Within r²SCAN+U+rVV10, CuSiO3 in P-1 is found to have a heat of formation of -2.1 eV per atom.

Within r²SCAN, ScCsTe2 in I-42d is found to have a magnetic moment of 0.0 μB per atom.

Within r²SCAN (on a learned potential's structures, which DFT didn't relax again where its forces were small, with any size correction from that potential's own relaxations), V2Ti3MgSi2O16 in C2/m (ion: H, by: interstitial, directions: 1) is found to have an Em (H_i, lowest-barrier path) of 0.06 eV.

Within r²SCAN, Ti2NbWC4 in P63/mmc is found to have a V/N of 10 Å^3/atom.

Within r²SCAN, BeCsSi3P5 in C2/c is found to have a magnetic moment of 0.0 μB per atom.

Be3ZnSe4 in P-43m was studied in r²SCANh, where its calculated minimum direct energy gap equals 3.69 eV, its calculated band gap with SOC equals 3.55 eV, its density ρ equals 4.59 g/cm³ and its energy relative to competing phases equals 26 meV per atom.

Within PBEsol, Ti4AlN3 in P63/mmc is found to have a bulk modulus of 212 GPa. When it is measured, the bulk modulus is 216 GPa (powder, synchrotron X-ray diffraction in a diamond anvil cell to 55 GPa).

P2O3 in P21 was studied in r²SCAN+rVV10, where its V/N equals 14 Å^3/atom. When P2O3 (P21/m) is measured, the volume is 16.60 Å³/atom (diffraction).

ZnBaGe in P-6m2 was studied in r²SCAN, where its density ρ equals 5.54 g/cm³, its energy relative to competing phases equals 5 meV per atom, its atomization energy per atom equals 3.05 eV per atom and its D(EF) equals 0.24 per eV per atom.

Within r²SCAN, Zr2GeN in P63/mmc is found to have a heat of formation of -1.3 eV per atom.

MgYLiSe3 in C2/m was studied in r²SCAN+rVV10, where its G equals 35 GPa and its Young's modulus E equals 86 GPa.

A (010)-oriented surface of CoMnSi2 in P21 was studied in r²SCAN, where its surface energy equals 1.9 J m⁻².

FeAl in P4/mmm was studied in r²SCAN, where its maximum on-site magnetic moment equals 2.46 μ_B, its magnetisation μ0M equals 0.00 T, its spin polarization ratio at the Fermi energy (absolute value) equals 0.00 % and its energy of the lowest non-ferromagnetic order relative to the ferromagnetic state equals -111 meV per magnetic atom. In the lab, FeAl (Pm-3m) shows an ordered moment of 0 μB (for Fe).

Within r²SCAN, In2Hg3O6 in C2/m (no spin) is found to have a density ρ of 8.63 g/cm³ and an atomization energy per atom of 3.07 eV per atom.

Within r²SCAN, a (10-2)-oriented surface of ordered CaCd0.75Zn0.25Hf2O6 in Pm is found to have a surface energy of 1.4 J m⁻².

Zn6HgO7 in R3 was studied in HSEsol, where its magnetic moment equals 0.0 μB per atom.

Within r²SCAN, Y4Ni3Ge in Pmm2 is found to have a magnetic moment of 0.0 μB per atom.

CsAg2VSe3S in P1 was studied in r²SCAN, where its formation energy E_f of the most favorable swap defect between two different elements equals 1.07 eV.

Within r²SCAN+rVV10, a (001)-oriented surface of CuLi2Cs3Te3 in P-1 is found to have a χ (semilocal DFT) of 0.23 eV and an ionization energy (IE) calculated with a semilocal XC functional of 2.24 eV.

Within r²SCAN+rVV10, a (111)-oriented surface of Bi2K6O in C2/c is found to have a surface energy of 0.3 J m⁻².

Within r²SCAN, a (110)-oriented surface of Al2Ni6Sc3 in Im-3m (no spin) is found to have a surface energy of 1.8 J m⁻².

A (311)-oriented surface of GaNi20Ge2B6 in Fm-3m (no spin) was studied in r²SCAN, where its vacuum work function equals 4.9 eV.

Pd4Rh2Co3 in Cm was studied in r²SCAN, where its density ρ equals 10.94 g/cm³, its energy relative to competing phases equals 59 meV per atom, its atomization energy per atom equals 4.57 eV per atom and its D(EF) equals 0.77 per eV per atom.

Within the study of adsorption in HSE06+D4 (starting from r²SCAN+rVV10's structures), a (100)-oriented surface of defect chalcopyrite Ga2CoS4 (slab: large) is found to have a ΔE_ads(CO) at the HSE06-D4 level of -1.01 eV.

Within r²SCAN, MoBiSrLiO6 in P21 is found to have a G of 32 GPa and a Young's modulus E of 81 GPa.

Within r²SCAN, Ba2CaLaRu2Ta2O12 in P42/nnm is found to have a density ρ of 7.77 g/cm³, an atomization energy per atom of 6.41 eV per atom and a D(EF) of 0.288 per eV per atom.

Within r²SCAN, NbKTeO6 in P312 is found to have a bulk modulus of 55 GPa.

Zn2As2O7 in C2/c was studied in DD-r²SCANH with spin-orbit coupling, where its bandgap difference (lowest direct − fundamental, DD-r2SCANH) equals 0.00 eV.

Within r²SCAN, the (001) surface of Nb5B2HSe in I4/mcm is found to have a surface energy of 1.4 J m⁻².

Within r²SCAN, Re15ZrO32 in C2 (remark: the magnetic order is undecided) is found to have a magnetic moment of 0.0 μB per atom.

Cs2TeBrClF4 in P21/c was studied in r²SCAN, where its G equals 5 GPa and its Young's modulus E equals 13 GPa.

Within r²SCAN, ULaS2 in R-3m is found to have a maximum on-site magnetic moment of 2.51 μ_B, a magnetisation μ0M of 0.37 T, a spin polarization ratio at the Fermi energy (absolute value) of 13 % and an energy of the lowest non-ferromagnetic order relative to the ferromagnetic state of 10 meV per magnetic atom.